First-principles data

Within PBE, Bi2IrMnO6 (P4mm) is found to have an atomic volume of 13.3 Å³/atom. Within rVV10, AlBN₂ (Amm2, #38) (at 1 gigapascals) is found to have a cell parameter a of 6.393 angstrom, a b-axis lattice constant of 2.785 angstrom, a unit-cell parameter c of 15.00 angstrom, a mass density of 2.455 g cm⁻³, a mean NN distance of 1.563 angstrom and a shortest N nearest-neighbour distance of 1.386 angstrom. InAlGaP₃ (Cm, #8) was studied in PET-MAD-S 1.6 (machine-learned potential), where its Debye temperature ΘD from the average sound velocity equals 388.6 K. Sc₂Ge₂Te₅ (P3̄m1, #164) (P3̄m1 ordering, 14% unlike pairs) was studied in LAK (remark: doubtful: it includes the strain energy of another functional's geometry), where its total energy minus that of the P3̄m1 configuration in which 29% of pairs are unlike equals -32.86 meV per atom. Within SevenNet-l3i5 (machine-learned potential), ScGaAl2O6 (R32) (R32 order with 75% unlike pairs) is found to have a G_VRH of 96.69 GPa, a polycrystalline Young's modulus (Hill) of 251.1 GPa, a highest Γ-point phonon frequency of the simulation cell of 713.7 cm⁻¹, a relative energy E_rel (reference: R3 ordering) of -0.601 meV per atom, a Poisson's ratio from the Hill-averaged bulk and shear moduli of 0.299 and a polycrystalline longitudinal sound velocity of 8.693 km s⁻¹. Within PBE, CdZnTe₂ (P4̄m2, #115) ((110) in-plane biaxial strain of -1.2%) is found to have a calculated direct gap Eg,dir of 0.926 eV. Within PBEsol, HfO2 (P42/nmc) (+1.6% uniaxial strain along [100], other dimensions held) (remark: without LO-TO splitting) is found to have a highest optical phonon frequency at Γ of 649 cm⁻¹. Measurements on unstrained HfO2 (monoclinic, P21/c) find a highest zone-centre phonon of 774 cm⁻¹ (highest Raman-active mode, Raman spectroscopy). Within r²SCAN, Mg₂PbGeO₄ (Cm, #8) is found to have a calculated direct gap Eg,dir of 2.243 eV. Within PBE, CdHg4S5 (R3m) is found to have a ΔHf of -0.26 eV/atom. In₂GaPSb₂ (P3m1, #156) was studied in PW91, where its minimum optical phonon frequency ω_min at the Γ point (imaginary modes negative) equals 35.56 cm⁻¹. Within PET-OMat-S (machine-learned potential), Mn₂CoAuSb₂ (R3m, #160) is found to have a C44 of 38.79 GPa. Sb₂Se₂Te (R3̄m, #166) ((0001) in-plane biaxial strain of +3%, no out-of-plane cell relaxation) was studied in PET-OMAD-S+D3(BJ) (machine-learned potential), where its minimum optical phonon frequency ω_min at the Γ point (imaginary modes negative) equals 55.15 cm⁻¹. A sheet of FeBiSbTe4 was studied in SevenNet-l3i5 (machine-learned potential), where its ΔHf equals -0.05 eV/atom. Within GW (G0W0 from PBE), SrMg2N2 (P-3m1) (-2.4% biaxial strain in the (0001) plane) is found to have a calculated band-gap energy of 2.66 eV. Within PBE+D3(BJ), hexagonal trisodium antimonide (at 1 gigapascals) is found to have a calculated direct gap Eg,dir of 0.593 eV. As measured, Na3Sb (hexagonal, Na3As type, P63/mmc) has a band gap of 1.1 eV (n-type). Within r2SCAN+D3(BJ), a two-dimensional structure of ZrSnTe₄ (both in-plane lattice constants changed by +0.8%) is found to have a calculated band-gap energy of 0.00 eV. Within PBE, K₂PbSnBr₆ (P4/mmm, #123) is found to have an atomic volume of 41.6 Å³/atom. Within PET-OMAD-S (machine-learned potential), In4GaSb5 (I-4m2) is found to have a G_VRH of 19.90 GPa, a polycrystalline Young's modulus (Hill) of 51.54 GPa, a C11 of 71.58 GPa, a C12 of 17.04 GPa, a C13 of 34.93 GPa and a C33 of 60.26 GPa. Within GLLB-SC, Ge2SSe (Pmn21) (-1% biaxial strain in the (010) plane) is found to have a directional harmonic mean hole mass ⟨1/mh*⟩⁻¹ of 0.285 m₀. ScAlIn2N4 (P2/m) (-1% biaxial strain in the (001) plane) was studied in PBE, where its longest In bond length in the first coordination shell equals 2.368 angstrom and its strain along the (001) plane normal equals 0.551 %. InAlO₃ (Cm, #8) was studied in r²SCAN, where its ΔHf equals -2.44 eV/atom. Ge3Hf3N8 (Pm) was studied in PBE, where its mean distance d_avg of the 4 nearest atoms from the Hf site equals 2.025 angstrom. rutile tin(IV) oxide (P4₂/mnm, #136) ((001) in-plane biaxial strain of +1%) was studied in PBE, where its atomic volume equals 13.1 Å³/atom. Experimentally, unstrained SnO2 (P42/mnm) has a volume of 11.91 Å³/atom (diffraction). Within MACE-MPA-0 (machine-learned potential), ScCu₂InO₄ (P3̄m1, #164) ((0001) in-plane biaxial strain of +2%) (remark: without LO-TO splitting) is found to have a highest optical phonon frequency at Γ of 674 cm⁻¹.